Computed values

According to DFT-HSE06, BeCo2O4 (Imma) has a lattice thermal conductivity along the most conductive direction at 300 K from the Boltzmann transport equation with HSE06 of 43.24 W m-1 K-1.
According to DFT-r2SCAN, La2Rh3PdGe4 (P-4m2) has a formation energy from the elements of -0.92 eV atom⁻¹.
Measurements on YPO4 (I41/amd) find a bulk modulus of 149 GPa (zircon, 300 K, synchrotron powder XRD). At the r2SCAN+rVV10 level, xenotime YPO4 (I41/amd) shows a bulk modulus B of 156 GPa.
Experimentally, SnS2 (P-3m1) has a size of the birefringence of 0.69 (CdI2 type, single crystal, at 690 nm) and a refractive index of 2.85 (in the basal plane). According to HSE06, on the structure from r2SCAN+rVV10, of the electrons alone, at long wavelengths, 2H-SnS2 (P-3m1) has an optical birefringence from the HSE06 hybrid functional of 0.491 and an index of refraction calculated with HSE06 of 2.540.
According to r2SCAN+rVV10, the (103) surface of Sr2BiF2 (I4/mmm) has a work function φ of 3.24 eV.
At the perturbation theory (r2SCAN) level, Sb2OSe2 (C2/m) shows a clamped-ion permittivity ε∞ used for AMSET transport calculations of 10.0.
At the DFT-r2SCAN level, BaSr2BiF4 (P4mm) shows a lowest principal plasma energy of 0.03 eV, an intermediate-to-maximum principal plasma frequency ratio of 1, a total solar absorptance of a smooth, flat surface of 53 %, a T_vis (daylight, 10 nm thick film) of 98 %, a plasmonic quality factor −ε1/ε2 at 633 nm of 0.00 and a R(633 nm) of 53 %.
According to r2SCAN+rVV10, the (100) cubic SnTe surface has an ionization potential (IP) of 4.15 eV.
According to r2SCAN+rVV10, RbCuSe4 (P212121) (temperature: 300) has a lattice thermal conductivity along the most conductive direction at 300 K (BTE, r2SCAN) of 1.27 W m-1 K-1, an isotopically pure average lattice thermal conductivity at 300 K (r2SCAN, BTE) of 0.73 W m-1 K-1, a four-phonon scattering rate of heat-carrying phonons normalized to their total rate at 300 K (Boltzmann equation, r2SCAN functional) of 8.6 %, a phonon MFP at 50% of cumulative κL at 300 K from the Boltzmann transport equation with r2SCAN of 11.7 nm, a κph,a (300 K, r2SCAN BTE) of 1.27 W m-1 K-1 and a lattice thermal conductivity along the b axis at 300 K (BTE, r2SCAN) of 0.46 W m-1 K-1.
At the PBEsol+DMFT at 600 K with no U on the anions, paramagnetic level, K2NiF5 (P4/mmm) (double counting: following, kelvin: 600) shows a DMFT gap in the paramagnetic phase of 0.0 eV, a DFT+DMFT mass enhancement factor of 2.90, a DMFT Sommerfeld coefficient per mole of formula units of 9.9 mJ/(mol K²), a maximum persistent local moment μ_loc (one Cartesian component, paramagnetic DMFT) of 0.80 μB and a largest DMFT instantaneous local moment m_inst along the spin quantisation axis of 1.36 μB.
At the DFT-r2SCAN level, CsBe2SbF8 (P-3) shows a ¹²¹Sb Mössbauer quadrupole coupling of 1.26 mm/s.
According to DFT-r2SCAN, Bi6Mo2TeO18 (P-1) (no spin) has a density of 8.60 g/cm3 and an E_coh per atom of 4.45 eV atom⁻¹.
At the DFT-r2SCAN level, Li2CuSb (P63/mmc) shows a shear modulus μ of 32 GPa and a Young's modulus E of 78 GPa.
At the DFT-r2SCAN level, TaOBr3 (C2/m) shows a magnetic moment of 0.00 Bohr magnetons per atom.
At the DFT-r2SCAN level, Ni14O15 (I4/m) shows an average volume per atom of 9.2 A^3/atom.
According to r2SCAN+rVV10, the (111) Te3Se surface (C2/m) has a work function φ of 4.63 eV.
According to DFT-r2SCAN, the (211) surface of Mo2Si (I4/mcm) has a γ_surf of 2.45 J/m2.
According to r2SCAN+rVV10, In3GeO6 (Ia-3) has a lowest principal plasma energy of 3.16 eV, an intermediate-to-maximum principal plasma frequency ratio of 1, a total solar absorptance of a smooth, flat surface of 61 %, a T_vis (daylight, 10 nm thick film) of 95 %, a plasmonic quality factor −ε1/ε2 at 633 nm of 0.00 and a R(633 nm) of 2 %.
As measured, WSe2 (P63/mmc) has a volume of 20.26 Å³/atom (diffraction). At the vdW-DF-cx level, 3R-WSe2 shows an average volume per atom of 20.2 A^3/atom.
At the DFT-r2SCAN level, the (221) Nb6IrSi surface (Pm-3) shows a γ_surf of 2.50 J/m2.
According to r2SCANh, Li3Ta3OSeSF12 (P4/n) has a calculated Eg^dir of 4.08 eV, a calculated electronic band gap Eg with SOC included of 3.85 eV, a density of 4.53 g/cm3 and an energy above the lowest-energy combination of other phases of 53 meV/atom.
According to HISS, BeSiP2 (Pna21) has a calculated bandgap energy Eg from HISS of 2.21 eV and a calculated excess of the smallest direct bandgap over the fundamental bandgap at the HISS level of 0.20 eV.
According to r2SCAN+U, Mo2O3(PO4)2 (Pc) has a density of 3.39 g/cm3 and an energy above the lowest-energy combination of other phases of 22 meV/atom.
At the DFT (LDA) level, Li4Bi3 (Immm) shows a bulk modulus B of 38 GPa.